Simulation summary

crystal & symmetry & case & method & remark & ΔH_f [eV per atom] & measured \\
\hline
TiZr2NbO8 & Pmmm & - & PBEsol & doubtful & -3.12 & - \\
monoclinic Ta3Ge4Si2 & C2 & - & PBEsol & - & -0.40 & - \\
trigonal B2NP & P3m1 & - & PBEsol & - & -0.32 & - \\
Ta3Nb3AsP5 & Cm & - & PET-OMat-S (machine-learned potential) & - & -0.89 & - \\
monoclinic Al6P2As3Sb & Cm & - & r2SCAN & - & -0.57 & - \\
W2GeSi3 & Amm2 & - & LDA & doubtful: it includes the strain energy of another functional's geometry & -0.30 & - \\
monoclinic PdSeS & P2_1/c & - & PBEsol & - & -0.29 & - \\
orthorhombic TlSrI3 & Cmcm & - & PET-MAD-S 1.6 (machine-learned potential) & - & -1.64 & - \\
monoclinic YAl3N4 & C2/m & - & PBE & - & -1.14 & - \\
trigonal LuCuNI & P3m1 & - & PBE+D3(BJ) & - & -0.96 & - \\
orthorhombic Ba2SrTi3O9 & Cmmm & - & PBEsol & - & -3.27 & - \\
tetragonal AgAu11In2Sn2 & I4/mmm & - & r2SCAN+D3(BJ) & doubtful: it includes the strain energy of another functional's geometry & -0.06 & - \\
Li2H2SO5 & P21 & - & RPBE & doubtful: it includes the strain energy of another functional's geometry & -1.52 & formation enthalpy -1736 kJ/mol (298.15 K, National Bureau of Standards evaluation of thermochemical measurements) \\
monoclinic SbVSe4 & P2/m & - & LDA & doubtful: it includes the strain energy of another functional's geometry & -0.40 & - \\
In2Sb2TeSe5 & - & sheet & MACE-MPA-0 (machine-learned potential) & - & -0.36 & - \\
trigonal Hf3Ru3BiAs2 & P3 & - & LDA & - & -0.56 & - \\
Ga3PAsSb & Imm2 & - & PET-OMAD-S (machine-learned potential) & - & -0.24 & - \\
scheelite-type zirconium silicate & - & - & PBEsol & - & -3.17 & ZrSiO4 (zircon, I41/amd): formation enthalpy -486 kcal/mol, or -3.51 eV/atom (298 K) \\
Mo4TeSeS6 & - & sheet & PBEsol & - & -0.85 & - \\
Ta2HfNbCo6Ga2 & P3m1 & - & PBE & - & -0.30 & - \\
NiAs-type MoN & P63/mmc & - & PBEsol & - & -0.36 & MoN (phase not stated): formation enthalpy -70 kJ/mol, or -0.363 eV/atom \\
In4Ga4As3P5 & Amm2 & - & PET-OMAD-S+D3(BJ) (machine-learned potential) & - & -0.22 & - \\
monoclinic In4GaAlAs6 & Cm & - & PET-OMAD-S (machine-learned potential) & - & -0.24 & - \\
trigonal ScGe2SbTe5 & P3m1 & - & r2SCAN+rVV10 & - & -0.44 & - \\
Sn3Ge5 & Cm & - & SCAN & - & 0.12 & - \\
B3P2N & Cmc21 & - & MACE-MPA-0 (machine-learned potential) & - & -0.30 & - \\
alpha-molybdenum trioxide & Pnma & 2D sheet, layer count 1 & PBE & doubtful: it includes the strain energy of another functional's geometry & -1.91 & - \\
orthorhombic Ti2NbVO8 & Immm & - & LAK & doubtful: it includes the strain energy of another functional's geometry & -3.12 & - \\
monoclinic GaAl3B2N6 & Cm & - & PBEsol & doubtful: it includes the strain energy of another functional's geometry & -1.09 & - \\
monoclinic Bi4SeS3Cl4 & Pm & - & PBE+D3(BJ) & - & -0.78 & - \\
monoclinic ScNbS4 & P2/m & - & PBE+D3(BJ) & - & -1.38 & - \\
β-germanium nitride & - & - & PBE & doubtful: it includes the strain energy of another functional's geometry & 0.03 & Ge3N4 (phase not stated): formation enthalpy -61.9 kJ/mol (298 K) \\